BaGa2Ge2 (space group I4/mmm) was studied in DFT (PBEsol) (remark: without LO-TO splitting), where its highest optical phonon frequency at Γ equals 187 cm^-1. 1T-HfSe2 (space group P-3m1, #164) (at 1 GPa) was studied in rVV10 (remark: without LO-TO splitting), where its highest optical phonon frequency at Γ equals 209 cm^-1. In the lab, SrO (Fm-3m) shows a highest zone-centre phonon of 224.2 cm⁻¹ (TO mode). zincblende SrO (space group F-43m, #216) was studied in rigid-ion Morse (force field) (remark: without LO-TO splitting), where its highest optical phonon frequency at Γ equals 318 cm^-1. SnGe9 (space group I-4m2, #119) was studied in DFT (PBEsol) (remark: without LO-TO splitting), where its highest optical phonon frequency at Γ equals 275 cm^-1. TiOs2Sn (space group Fm-3m) was studied in DFT (r2SCAN) (remark: without LO-TO splitting), where its highest optical phonon frequency at Γ equals 228 cm^-1. SrNiF6 (space group R-3m, #166) was studied in PET-OMAD-S (machine-learned potential) (remark: without LO-TO splitting), where its highest optical phonon frequency at Γ equals 615 cm^-1. Within PBEsol+D3, MgHgZn2Te4 (space group P-4m2, #115) (remark: without LO-TO splitting) is found to have a highest optical phonon frequency at Γ of 311 cm^-1. Mg2CdZnO4 (space group I-42m, #121) was studied in DFT (r2SCAN) (remark: without LO-TO splitting), where its highest optical phonon frequency at Γ equals 532 cm^-1. Within SG4, IrPtSn4 (space group P4/mmm, #123) (+1.6% biaxial strain in the (001) plane) (remark: without LO-TO splitting) is found to have a highest optical phonon frequency at Γ of 194 cm^-1. Within hybrid DFT (HSE06), Cs2KMoCl6 (space group Fm-3m, #225) (remark: without LO-TO splitting) is found to have a highest optical phonon frequency at Γ of 306 cm^-1. YScPdCu (space group Amm2, #38) was studied in PET-OMat-S (machine-learned potential) (remark: without LO-TO splitting), where its highest optical phonon frequency at Γ equals 188 cm^-1. Within DFT (r2SCAN), CdBe6S7 (space group R3m, #160) (remark: without LO-TO splitting) is found to have a highest optical phonon frequency at Γ of 664 cm^-1. Na2ZnSnSTe3 (space group Cm, #8) was studied in PET-OMat-S (machine-learned potential) (remark: without LO-TO splitting), where its highest optical phonon frequency at Γ equals 284 cm^-1. Within GFN1-xTB (tight binding), SnSi6C (space group Pm, #6) (-2.25% biaxial strain in the (100) plane) (remark: without LO-TO splitting) is found to have a highest optical phonon frequency at Γ of 629 cm^-1. Sc3RuAg2 (space group P4/mmm, #123) (-1% uniaxial strain along [001]) was studied in HSEsol (remark: without LO-TO splitting), where its highest optical phonon frequency at Γ equals 319 cm^-1. Within DFT (PBEsol), HfSeH2 (space group R3m, #160) (remark: without LO-TO splitting) is found to have a highest optical phonon frequency at Γ of 1413 cm^-1. Zr2SSeTe2 (space group Pm, #6) was studied in rVV10 (remark: without LO-TO splitting), where its highest optical phonon frequency at Γ equals 274 cm^-1. Within MACE-MPA-0 (machine-learned potential), VRuIrPt (space group Pmmm, #47) (on the lattice of VFeIrPt) (remark: without LO-TO splitting) is found to have a highest optical phonon frequency at Γ of 229 cm^-1. Within DFT (PBEsol), ScZr2NbO8 (space group I-4, #82) (remark: without LO-TO splitting) is found to have a highest optical phonon frequency at Γ of 776 cm^-1. Y2S3 (space group P-3m1, #164) was studied in hybrid DFT (HSE06) (remark: without LO-TO splitting), where its highest optical phonon frequency at Γ equals 309 cm^-1. Within DFT (r2SCAN), Al4NP2As (space group R3m, #160) (at 6 GPa) (remark: without LO-TO splitting) is found to have a highest optical phonon frequency at Γ of 728 cm^-1. Within PET-OMAD-S (machine-learned potential), TaPtGa (space group F-43m, #216) (remark: without LO-TO splitting) is found to have a highest optical phonon frequency at Γ of 200 cm^-1. Nb11Cu (space group Immm, #71) was studied in SevenNet-0 (machine-learned potential) (remark: without LO-TO splitting), where its highest optical phonon frequency at Γ equals 175 cm^-1. Within SG4, LiCuS (space group F-43m, #216) (remark: without LO-TO splitting) is found to have a highest optical phonon frequency at Γ of 395 cm^-1. Cd4Zn2Se5Te (space group P3m1) (at 0.5 GPa) was studied in PET-OMat-S (machine-learned potential) (remark: without LO-TO splitting), where its highest optical phonon frequency at Γ equals 210 cm^-1. Within DFT (PBEsol), HfVCN (space group P-6m2, #187) (remark: without LO-TO splitting) is found to have a highest optical phonon frequency at Γ of 720 cm^-1. Within PET-OMAD-S (machine-learned potential), ScHf5 (space group P-62m) (remark: without LO-TO splitting) is found to have a highest optical phonon frequency at Γ of 200 cm^-1. As measured, AgInTe2 (I-42d) has a highest zone-centre phonon of 168 cm⁻¹ (far-infrared reflectivity). Within DFT (PBEsol), AgInTe2 (space group I-42d, #122) (remark: without LO-TO splitting) is found to have a highest optical phonon frequency at Γ of 165 cm^-1. In2Ga2PAs3 (space group P3m1, #156) (at 4 GPa) was studied in DFT (PBEsol) (remark: without LO-TO splitting), where its highest optical phonon frequency at Γ equals 340 cm^-1. Within PET-MAD-S 1.6 (machine-learned potential), Sr2Ag2HfSe5 (space group C2/m, #12) (remark: without LO-TO splitting) is found to have a highest optical phonon frequency at Γ of 208 cm^-1. Mg4GeSn (space group R-3m) was studied in PET-OMAD-S (machine-learned potential) (remark: without LO-TO splitting), where its highest optical phonon frequency at Γ equals 258 cm^-1. Within DFT (PBEsol), CdGeN2 (space group R-3m, #166) (remark: without LO-TO splitting) is found to have a highest optical phonon frequency at Γ of 900 cm^-1.